In the lab, GaAl2N3 (alloy, P63mc) shows a band gap of 4.87 eV (film, optical transmittance and reflectance). Calculations on GaAl2N3 (space group P3m1, No. 156) (+3% uniaxial strain along [0001], other dimensions held) with r2SCAN+D3(BJ) yield a calculated energy band gap of 3.32 eV.

Calculations on MnCoNi6 (space group P4/mmm, No. 123) with GGA-PBE yield a total magnetic moment per atom of 1.14 Bohr magnetons per atom.